According to PET-OMat-S (machine-learned potential), LaPdGa2Si [I4mm] has a ΔH_f of -0.75 eV/atom. At the MACE-MPA-0 (machine-learned potential) level, O11 Sr4 Zr4 [Amm2, orthorhombic] shows a ΔH_f of -3.23 eV/atom. At the vdW-DF-cx level, C6 Ge3 Sn1 [R3m, rhombohedral] (remark: doubtful: it includes the strain energy of another functional's geometry) shows a ΔH_f of 0.80 eV/atom. Measurements on SnBr2 (Pnma) find a formation enthalpy of -63.6 kcal/mol (single crystal, 298 K). At the PET-MAD-S 1.6 (machine-learned potential) level, SnBr2 (tin dibromide) [Pnma, orthorhombic] (remark: doubtful: it includes the strain energy of another functional's geometry) shows a ΔH_f of -0.95 eV/atom. According to HSE06, C5 Si4 W1 [P3m1, trigonal] (remark: doubtful: it includes the strain energy of another functional's geometry) has a ΔH_f of -0.03 eV/atom. At the PBEsol level, Y5Lu3Sb8 [R-3m] shows a ΔH_f of -1.13 eV/atom. At the r²SCAN+rVV10 level, Co4 Ge2 Si2 Ta3 [Immm, orthorhombic] shows a ΔH_f of -0.44 eV/atom. At the PBEsol level, Fe1 Rh8 [I4/mmm, tetragonal] shows a ΔH_f of -0.01 eV/atom. According to PET-MAD-S 1.6 (machine-learned potential), In2Ga2P3As [Pm] has a ΔH_f of -0.38 eV/atom. At the PBEsol level, CTe2 (carbon ditelluride) [P42/mnm, tetragonal] (remark: doubtful: it includes the strain energy of another functional's geometry) shows a ΔH_f of 1.34 eV/atom. According to PET-OMat-S (machine-learned potential), Ni1 Pt5 Rh4 [P3m1, trigonal] has a ΔH_f of 0.04 eV/atom. At the LDA level, Ca1 Ge1 Mg1 [P-62m, hexagonal] shows a ΔH_f of -0.63 eV/atom. At the PBEsol level, Ga1 Ni1 Zr1 [P63/mmc, hexagonal] shows a ΔH_f of -0.61 eV/atom. As measured, ZnSe (F-43m) has a formation enthalpy of -0.85 eV/atom (298 K, thermochemical tables). According to LDA, wurtzite zinc monoselenide [P63mc, hexagonal] (initialized in the wurtzite phase) (remark: doubtful: it includes the strain energy of another functional's geometry) has a ΔH_f of -0.64 eV/atom. According to SevenNet-0 (machine-learned potential), Au9 Fe7 [I4/mmm, tetragonal] (remark: not the ground state) has a ΔH_f of 0.17 eV/atom. At the PET-OMat-S (machine-learned potential) level, Al1 Hf2 Nb1 [Cmcm, orthorhombic] shows a ΔH_f of -0.22 eV/atom.